Calculated properties

PBE predicts that Ba2 O1 Te1 (No. 166) has a direction-averaged hole mass m_h (harmonic mean) of 0.459 m0.
r2SCAN gives Hf1 N2 Nb1 (No. 123) a density of states within about 0.2 eV of the Fermi energy of 0.433 states/eV per atom, a G_VRH of 151.9 GPa, a Young's modulus (Voigt–Reuss–Hill average) of 390.5 GPa, a stiffness matrix element C11 of 499.2 GPa, a stiffness matrix element C12 of 275.2 GPa and a stiffness matrix element C13 of 140.3 GPa.
r2SCAN predicts that ordered Ba0.5Sr0.5Zr0.5Ti0.5O3 (No. 216) (under biaxial strain of -1% in the (001) plane) has a crystal density of 5.768 g/cm³, an average nearest-neighbor distance ⟨d_NN⟩ of 2.150 angstrom, a smallest first-neighbour distance of oxygen of 1.952 angstrom, a largest O–ligand distance in the first coordination shell of 2.100 angstrom and a lattice strain perpendicular to the (001) planes of 0.608 %.
PBE+D3(BJ) predicts that VSn4S9Se (P3m1) (+1.2% biaxial strain in the (0001) plane) has an a of 3.652 angstrom, a unit-cell edge length c of 28.47 angstrom, a crystal density of 4.511 g/cm³, an average nearest-neighbor distance ⟨d_NN⟩ of 2.556 angstrom, a smallest first-neighbour distance of vanadium of 2.409 angstrom and a largest V–ligand distance in the first coordination shell of 2.584 angstrom.
LDA predicts that MoO3-II has a cell volume per atom of 12 Å3/atom. As measured, MoO3 (Pnma) has a volume of 12.68 Å³/atom (293 K, diffraction).
HSE06@PBE gives Ca2ZnO3 (Immm) (+1.2% biaxial strain in the (001) plane) a computed minimum direct band gap of 4.201 eV.
PBE+U gives Cs2 F6 Fe1 Li1 (No. 164) an a of 6.375 angstrom and a unit-cell edge length c of 5.201 angstrom.
EAM (force field) gives Co2 Fe1 (No. 139) (remark: without LO-TO splitting) a highest phonon wavenumber at q = 0 (without LO–TO splitting) of 262 cm⁻¹.
PBE+D3(BJ) predicts that Se2 Sn1 Ta1 Te2 (No. 8) has a crystal density of 7.692 g/cm³, an average nearest-neighbor distance ⟨d_NN⟩ of 2.712 angstrom, an a of 25.93 angstrom, a b lattice parameter of 3.631 angstrom, a unit-cell edge length c of 6.656 angstrom and an angle between the a and c axes of the conventional cell of 100.8 degrees.
AM05 gives Ga1 In1 O3 (No. 161) (under biaxial strain of -1.5% in the (0001) plane) a conduction-band effective mass of 0.18 m0.
PBEsol gives Al2 As6 In5 P1 (No. 44) (under biaxial strain of -0.5% in the (001) plane) an elastic strain energy of 0.358 meV/atom and an average in-plane stress (tensile positive) of -0.426 GPa.
PBEsol predicts that Hf1 N3 Ru2 (No. 164) has a density of states within about 0.2 eV of the Fermi energy of 0.607 states/eV per atom.